Calculations on LiScHfO4 in I-4m2 with HSE yield a theoretical energy gap of 5.5 eV.

With HSE, we obtain for Tl3(NO3)Br2 in Amm2 a theoretical energy gap of 2.5 eV.

With r2SCAN+D4, we obtain for Mo3Te3S in R-3 a theoretical energy gap of 0.0 eV.

With r²SCAN, we obtain for LiSc5S8 in C2/m a theoretical energy gap of 0.9 eV.

With r2SCANh, we obtain for defect chalcopyrite CdGa2S4 in I-4 a theoretical energy gap of 3.4 eV. In experiments on it, the band gap is 3.44 eV (defect chalcopyrite, 298 K).

With HSE06+D3, we obtain for Au2WSe4 in I-42m a theoretical energy gap of 0.8 eV.

With HSE, we obtain for Li4Ca3Si2N6 in C2/m a theoretical energy gap of 3.5 eV.

With HSE, we obtain for RbClO4 in I4_1/amd a theoretical energy gap of 7.6 eV.

With r²SCAN, we obtain for AgAuF5 in P2/c a theoretical energy gap of 0.8 eV.

With r²SCAN, we obtain for Cs2Fe2O3F2 in R32 a theoretical energy gap of 2.7 eV.

Calculations on RbZnP in P6_3/mmc with HSE yield a theoretical energy gap of 1.4 eV.

With GGA-PBE, we obtain for AgRuF8 in C2 a theoretical energy gap of 0.4 eV.

Calculations on Th2AsON in Cmmm with HSE yield a theoretical energy gap of 1.2 eV.

With DD-RSH-CAM, we obtain for BeAl2S4 in Fd-3m a theoretical energy gap of 3.6 eV.

Calculations on AlOF in P2_1/c with HSE06+D3 yield a theoretical energy gap of 7.3 eV.

Calculations on K2NaAu3Bi2 in R3m with HSE yield a theoretical energy gap of 0.6 eV.

With HSE, we obtain for ZnSeO3 in R-3 a theoretical energy gap of 4.8 eV.

With HSE, we obtain for Sr2ZnTeO6 in C2/m a theoretical energy gap of 3.6 eV. Measurements on Sr2ZnTeO6 (C2/m) find a band gap of 4.14 eV (powder, 298 K, diffuse reflectance).

Calculations on LiEuSb in P6_3/mmc with r2SCAN+rVV10 yield a theoretical energy gap of 0.0 eV.

Calculations on Li2SrGeS4 in I-42m with HSE yield a theoretical energy gap of 3.2 eV. In the lab, it shows a band gap of 3.75 eV (powder, optical absorption edge).

With r²SCAN, we obtain for Sc3Fe4AlGe in I212121 a theoretical energy gap of 0.0 eV.

Calculations on La4AsP3 in R-3m with r2SCANh yield a theoretical energy gap of 0.4 eV.

With r²SCAN, we obtain for Sr3Rh2O7 in I4/mmm a theoretical energy gap of 0.0 eV.

With HSE, we obtain for NaLuHg2F6 in Cmcm a theoretical energy gap of 2.8 eV.

Calculations on LiSrAgTe2 in P2/m with DD-r2SCANH with spin-orbit coupling yield a theoretical energy gap of 2.7 eV.

With DD-r2SCANH with spin-orbit coupling, we obtain for NaLi2GaP2 in I-42d a theoretical energy gap of 2.5 eV.

Calculations on TaO2 in P2_1/c with HSE yield a theoretical energy gap of 0.9 eV. Measurements on TaO2 (P42/mnm) find a band gap of 0.3 eV (film, spectroscopic ellipsometry).

Calculations on K2TcCl6 in P-3m1 with r2SCAN+rVV10 yield a theoretical energy gap of 1.9 eV.

Calculations on FeHfI3Cl3 in Pmn2_1 with r2SCAN+rVV10 yield a theoretical energy gap of 1.3 eV.

With HSE, we obtain for shandite-type Rh3Sn2S2 a theoretical energy gap of 0.0 eV.

Calculations on RbI in I4/mmm with GGA-PBE yield a theoretical energy gap of 3.8 eV. In the lab, RbI (Fm-3m) shows a band gap of 6.37 eV.

Calculations on SrCu2ThTe4 in P-3m1 with HSEsol yield a theoretical energy gap of 0.1 eV.